When NaYO2 in #141 is calculated with HSE06 hybrid DFT, the calculated band gap is 5.99 eV.
When Mg2Zr2Zn in I4/mmm is calculated with DFT (PBEsol), the elastic constant C33 is 89.56 GPa, the elastic constant C44 is 59.58 GPa, the Poisson's ratio (Hill average) is 0.281, the longitudinal speed of sound in a polycrystal is 4.927 km/s, the transverse speed of sound in a polycrystal is 2.717 km/s and the elastic Debye temperature is 331.7 K.
We ran r2SCAN meta-GGA on Sr4Pt in #10 and found that its bulk modulus is 16 GPa.
We ran vdW-DF-cx on Ti2ZnN in P63/mmc and found that its density of states within about 0.2 eV of the Fermi level is 0.546 states/eV per atom.
We ran DFT-LDA on CsRbSn2O3 in #5 and found that its electron effective mass is 1.01 electron masses.
When La3ZnAl3Si2 in #189 is calculated with TPSS, the density of states within about 0.2 eV of the Fermi level is 0.380 states/eV per atom.
When Cs2RuClBr5 in #107 is calculated with vdW-DF2, the volume is 33.8 Å³ per atom.
When InGa6Sb7 in #160 is calculated with PET-OMAD-S (machine-learned potential), the lowest optical phonon at the zone centre (negative if imaginary) is 22.90 cm⁻¹, the mean lattice thermal conductivity at 300 K is 11.47 W/(m K), the lattice thermal conductivity across the c axis at 300 K is 12.54 W/(m K), the lattice thermal conductivity along the c axis at 300 K is 9.328 W/(m K) and the mean lattice thermal conductivity at 300 K with a single isotope of each element is 11.62 W/(m K).
We ran OFR2 on V3Mo3Ni2 in #155 (remark: doubtful: it includes the strain energy of another functional's geometry) and found that its energy of mixing from V3Ni and Mo3Ni in the Pm-3n structure is -18.52 meV/atom.
We ran DFT-LDA on Rb2CaMgF6 in #225 (under 4.5 GPa) and found that its lowest optical phonon at the zone centre (negative if imaginary) is 72.89 cm⁻¹.
When Ba2Lu2O5 in #123 is calculated with mTASK, the hole mass (harmonic mean over directions) is 1.520 m_e.
When CaAlInO4 in P21/m is calculated with HSE06 hybrid DFT, the formation energy is -2.53 eV per atom.
When ordered In0.25Ga0.5Al0.25P in #121 is calculated with r2SCAN+SOC, the calculated smallest direct gap is 1.902 eV.
When SbAsP6 in R3 is calculated with PET-OMAD-S (machine-learned potential), the lowest optical phonon at the zone centre (negative if imaginary) is 65.75 cm⁻¹.
When AgCu5 in #123 ([110] axis strained uniaxially by -1.5%) is calculated with EAM (force field), the energy relative to the unstrained cell is 0.723 meV/atom and the uniaxial stress, positive in tension is -1.178 GPa.
When Ta5Pd2 in #139 is calculated with HSE06 hybrid DFT, the calculated band gap is 0.00 eV.
When CsLiGeF6 in #149 (+3% biaxial strain in (0001), no Poisson relaxation) is calculated with HSE06+BSE, the binding energy of the lowest direct exciton is 3.078 eV, the energy of the lowest bright exciton is 6.296 eV and the refractive index at 589 nm with excitons is 1.455.
When Zr2RuRh in #225 is calculated with SCAN, the density of states within about 0.2 eV of the Fermi level is 0.732 states/eV per atom and the mean Fermi velocity is 4.036 10⁵ m/s.
When W2Nb in Cmmm is calculated with BLYP, the density of states within about 0.2 eV of the Fermi level is 0.455 states/eV per atom.
We ran BLYP+D4 on ordered BeMgS0.5Te1.5 in #25 and found that its hole mass (harmonic mean over directions) is 0.431 m_e, its shear modulus (Hill average) is 22.92 GPa, its Young's modulus (Hill average) is 60.07 GPa, its Poisson's ratio (Hill average) is 0.311 and its longitudinal speed of sound in a polycrystal is 4.528 km/s.
We ran MACE-MPA-0 (machine-learned potential) on two-layer pseudowollastonite (CaSiO3) ((001) plane strained biaxially by +2%) and found that its volume is 14.1 Å³ per atom. Measurements on unstrained CaSiO3 (C2/c) find a volume of 13.27 Å³/atom (diffraction).
When KNbS3 in #38 is calculated with DFT-LDA, the formation energy is -1.11 eV per atom.
We ran N12-SX on ordered Ga0.75Al0.25P0.5As0.5 in #156 and found that its calculated band gap is 1.94 eV.
We ran DFT (PBEsol) on ZrAsP in P4/nmm and found that its elastic constant C33 is 255.8 GPa, its elastic constant C44 is 31.48 GPa, its Drude plasma energy (mean over directions) is 4.804 eV, its Drude plasma energy (in the basal plane) is 5.620 eV, its Drude plasma energy (along c) is 2.466 eV and its resistivity times mean free path, ρλ (mean over directions) is 14.19 10⁻¹⁶ Ω m².
We ran HSE06 hybrid DFT on LaAu2Pt3 in #65 and found that its formation energy is -0.72 eV per atom.
When ordered In0.25Al0.75P0.75Sb0.25 in #156 is calculated with DFT-LDA (remark: doubtful), the electron effective mass is 0.20 electron masses.
When C40 VSi2 in P6222 (+2.4% uniaxial strain along [11-20], other dimensions held) is calculated with r2SCAN meta-GGA, the density of states within about 0.2 eV of the Fermi level is 0.532 states/eV per atom, the energy relative to the unstrained cell is 8.448 meV/atom and the uniaxial stress, positive in tension is 8.785 GPa.
When CdInAsS in R3m (-1.5% uniaxial strain along [0001]) is calculated with HSE06 hybrid DFT, the mean transverse strain is 0.385 %.
We ran DFT (PBEsol) on Ge4C in #160 and found that its lowest optical phonon at the zone centre (negative if imaginary) is 48.44 cm⁻¹.
When ordered Ag2TiSe0.5S0.5Te2 in #8 is calculated with PET-MAD-S 1.6 (machine-learned potential), the formation energy is -0.50 eV per atom.
We ran r2SCAN meta-GGA on YCu3P in P4mm and found that its phonon-limited resistivity at 300 K is 14.7 μΩ cm.
We ran PET-OMat-S (machine-learned potential) on Be2Au in Fd-3m and found that its formation energy is -0.14 eV per atom.